With DFT-r2SCAN, we obtain for CuF₆Li₃ (space group R3, #146) (remark: the magnetic order is undecided) a net magnetic moment of 0.20 μB/atom. Calculations on O₆Ra₂TiZr (space group Pmm2, #25) with r2SCANh yield a net magnetic moment of 0.00 μB/atom. With optB86b-vdW, we obtain for Ba3Sc2O5Cl2 (space group I4/mmm) a net magnetic moment of 0.00 μB/atom. With DFT-PBE, we obtain for ErRuSi (space group Pnma) (remark: 4f moments left out) a net magnetic moment of 0.00 μB/atom. In experiments on it, the saturation moment per atom is 2.1 μB (orthorhombic, 3 K, magnetization). With DFT-PBE, we obtain for AgCeSb₂ (space group P4/nmm, #129) a net magnetic moment of 0.00 μB/atom. In the lab, it shows a saturation moment per atom of 0.1 μB (tetragonal ZrCuSi2 type, single crystal, 2 K, SQUID magnetometry). With DFT-r2SCAN, we obtain for Li2Ga5 (space group P4/mmm) a net magnetic moment of 0.00 μB/atom. Calculations on Sn2P2Se6 (space group P21/c) with DFT-r2SCAN yield a net magnetic moment of 0.00 μB/atom. Calculations on F₆KTi₂ (space group P4/nmm, #129) with DFT-r2SCAN yield a net magnetic moment of 0.33 μB/atom. Calculations on LuAl(HF2)3F3 (space group R3) with DFT-r2SCAN yield a net magnetic moment of 0.00 μB/atom. With DFT-r2SCAN, we obtain for C14 Cr₂Hf a net magnetic moment of 0.04 μB/atom. Calculations on CsCl-type ErMg with DFT-PBE (remark: 4f moments left out) yield a net magnetic moment of 0.00 μB/atom. Calculations on Fe2O3(OH) (space group C2/m) with r2SCAN+U (remark: the magnetic order is undecided) yield a net magnetic moment of 0.57 μB/atom.